Calculated properties

Crystal & Space group & System & Theory & Calculated band gap [eV] & expt. \\
\hline
VO & #194 & - & hybrid DFT (HSE06) & 3.35 & - \\
CdTiO3 & #62 & - & hybrid DFT (HSE06) & 3.75 & band gap = 2.8 eV (powder, diffuse reflectance) \\
Co4Ge3Sb6Se3 & #148 & - & DFT (r2SCAN) & 0.56 & - \\
BaTh2O5 & #14 & without spin polarization & hybrid DFT (HSE06) & 5.02 & - \\